First-principles data

When Al$_{2}$As$_{6}$Ga$_{3}$In in P3m1 (+0.5% isotropic strain within the (11$\bar{2}$0) plane) is calculated with HSE06@PBE, the calculated smallest direct gap is 0.968 eV. When ordered Ge$_{0.25}$Si$_{0.75}$ in Cm is calculated with DFT-LDA, the hole mass (harmonic mean over directions) is 0.179 m_e. We ran DFT (r2SCAN) on NTiW in Cm (-1.5% isotropic strain within the (001) plane) and found that its calculated band gap is 0.00 eV. When Sr$_{2}$GaTaO$_{6}$ (strontium gallium tantalate) in I4/m is calculated with HSE06@PBE, the calculated band gap is 5.91 eV. We ran DFT (PBEsol) on K3RbNa4S4 in P-43m and found that its volume is 28.9 Å³/atom. We ran PBE+D3(BJ) on Ag (elemental silver) in Im$\bar{3}$m (remark: doubtful: it includes the strain energy of another functional's geometry) and found that its energy relative to the hcp structure is 28.01 meV/atom. We ran DFT (PBE) on HfTiTe4 in Pc and found that its mean distance from the Te site to its first shell of neighbours is 2.925 Å. We ran r2SCAN+rVV10 on PdReSe$_{2}$Te$_{2}$ in Pm (remark: doubtful: the average over energy may be far from the value at the Fermi level itself, and can even change the other way) and found that its density of states within about 0.2 eV of the Fermi level is 0.461 states/eV per atom. When BaMnSb2 in I4/mmm (at 3 GPa) is calculated with DFT (PBEsol), the change in volume is -5.927 %. We ran DFT (PBEsol) on HO$_{3}$Ta in R$\bar{3}$c and found that its volume is 8.9 Å³/atom. We ran DFT (PBEsol) on Cd3Se2Te in P3m1 (+2.25% uniaxial strain along [0001]) and found that its volume is 30.4 Å³/atom. We ran SevenNet-0 (machine-learned potential) on Ru2Co2CuAl3 in P2/m and found that its shear modulus (Hill average) is 60.23 GPa, its Young's modulus (Hill average) is 160.3 GPa, its Poisson's ratio (Hill average) is 0.331, its longitudinal speed of sound in a polycrystal is 5.613 km/s, its transverse speed of sound in a polycrystal is 2.822 km/s and its elastic Debye temperature is 403.3 K. When SnO$_{2}$ (stannic oxide) in C222$_{1}$ is calculated with DFT (r2SCAN), the volume is 22.8 Å³/atom. Measurements on SnO2 (P42/mnm) find a volume of 11.92 Å³/atom (diffraction). When InSb (indium(III) antimonide) in F$\bar{4}$3m (lattice parameters set to GaSb values) is calculated with DFT (PBEsol), the mean distance to the nearest neighbour is 2.647 Å and the mean distance from the In site to its 4 nearest neighbours is 2.647 Å. We ran PBEsol+U on Ni$_{3}$O$_{4}$Zn in R$\bar{3}$m (+1% isotropic strain within the (0001) plane) and found that its magnetic moment is 0.00 μB/atom. We ran PBE+D3(BJ) on CsMgF$_{3}$ (cesium magnesium fluoride) in Pm$\bar{3}$m (+3% axial strain in the [111] direction) and found that its hole mass (harmonic mean over directions) is 1.352 m_e, its energy relative to the unstrained cell is 4.379 meV/atom and its uniaxial stress, positive in tension is 3.461 GPa.